Calculated properties

The (0001) facet of trigonal Te (11.9 Å slab) was studied in HSEsol, where its theoretical E_g equals 0.28 eV. As measured, bulk Te (P3121) has a band gap of 0.33 eV (298 K).
Within PBEsol, the (11-20) facet of AuAg6 (space group R-3) (11.4 Å slab) is found to have a theoretical E_g of 0.00 eV.
A 2D form of monoclinic GaTe (2-layer) was studied in PBE0@PBE, where its theoretical E_g equals 2.42 eV. In experiments on GaTe (C2/m), the band gap is 1.67 eV (nanostructure, 4 layers, room-temperature photoluminescence peak).
Within revPBE+D3, SiGe5N8 (space group R-3m) is found to have a theoretical E_g of 2.16 eV.
Within HSE06, a 2D form of PbZnO2 (space group P4mm) (2-layer) is found to have a theoretical E_g of 2.26 eV.
The (11-20) facet of GaBSb2 (space group R3m) (4.0 Å slab) was studied in PBEsol, where its theoretical E_g equals 0.88 eV.
ZrVS4 (space group P2/m) was studied in PBE, where its theoretical E_g equals 0.00 eV.
GaAlN2 (space group P3m1) was studied in rev-vdW-DF2, where its theoretical E_g equals 2.88 eV.
The (1 0 0) facet of CoNiGe2 (space group Pmn2_1) (6.8 Å slab) was studied in BLYP, where its theoretical E_g equals 0.00 eV.
Within WC, LiVO3 (space group C2/c) is found to have a theoretical E_g of 2.43 eV.
Within LDA, Cs2PdI2Br4 (space group I4/mmm) (remark: doubtful: the gap is so narrow that the bands may be crossed or inverted) is found to have a theoretical E_g of 0.11 eV.
Within HSE06+D3(BJ)-ATM, In2Al3Sb5 (space group R3m) is found to have a theoretical E_g of 1.04 eV.